Calculated properties

NbReS2Se2 (space group R3m, no. 160), biaxially strained by +3% in the (0001) plane, cell otherwise fixed by PBE => calculated electronic band gap 0.00 eV
CdZnSe2 (space group R3m, no. 160) by PBEsol => calculated electronic band gap 0.63 eV [measured: CdZnSe2 (alloy, F-43m): band gap = 2.1 eV (experimental value quoted from Adachi's 2009 compilation)]
ScGaN2 (space group P3m1, no. 156) by HSE06 => calculated electronic band gap 3.29 eV
InAu3Se2 (space group Pmma) by HSE06+D3(BJ) => calculated electronic band gap 0.00 eV
c-BN, under biaxial strain of -2.4% in the (001) plane by GW (G0W0@PBE) => calculated electronic band gap 5.79 eV [measured: unstrained BN (cubic (zincblende), F-43m): band gap = 6.0 eV (indirect)]
MgPbPt6O8 (space group Pm-3) by TPSS => calculated electronic band gap 0.00 eV
RuCuAl (space group F-43m, no. 216) by r²SCAN => calculated electronic band gap 0.00 eV
Sn2Pb3Si3 (space group P3m1, no. 156), 2 GPa by PBE+SOC => calculated electronic band gap 0.00 eV
GaAl2As3 (space group Imm2), +2% biaxial strain in the (001) plane by HSE06@PBE => calculated electronic band gap 1.84 eV
SrCaPI (space group Pmm2), at 4.5 GPa by GW (G0W0@PBEsol) => calculated electronic band gap 1.86 eV
LaInGa (space group P-6m2, no. 187) by TPSS => calculated electronic band gap 0.00 eV
Mg2LaTaO6 (space group C2/m, no. 12) by HSE06@PBE => calculated electronic band gap 4.76 eV
TlAg3O2 (space group R-3m, no. 166), 7.5 GPa by HSE06 => calculated electronic band gap 0.00 eV
SrCdSbF (space group P4/nmm, no. 129) by PBE => calculated electronic band gap 0.77 eV
willemite-II Si3N4 by PBEsol => calculated electronic band gap 3.95 eV [measured: Si3N4 (amorphous): band gap = 5.0 eV (298 K)]
SnBrI, sheet by HSE06@PBE => calculated electronic band gap 2.87 eV
HfZr3O8 (space group C2/m), -4.5% uniaxial strain along [010], other dimensions held by BLYP => calculated electronic band gap 3.70 eV
B2 CoFe, under uniaxial strain of -1% in the [110] direction by PBE => calculated electronic band gap 0.00 eV [measured: unstrained CoFe (phase not stated): band gap = 0 eV (metallic, no gap)]
WMo3O12, sheet, -1% biaxial strain in its plane by GLLB-SC => calculated electronic band gap 2.86 eV
Pb2InVO6 (space group Pmm2) by r2SCAN+rVV10 => calculated electronic band gap 1.45 eV
TeCrO6 (space group Pm, no. 6) by HSEsol => calculated electronic band gap 2.28 eV
Zr2Se3S, freestanding sheet by PW91 => calculated electronic band gap 0.54 eV
WC-type HfN by RPBE => calculated electronic band gap 0.00 eV [measured: HfN (Fm-3m): band gap = 0 eV (a metal, no gap)]
TaW3Mo2N6 (space group P3m1, no. 156) by SCAN => calculated electronic band gap 0.00 eV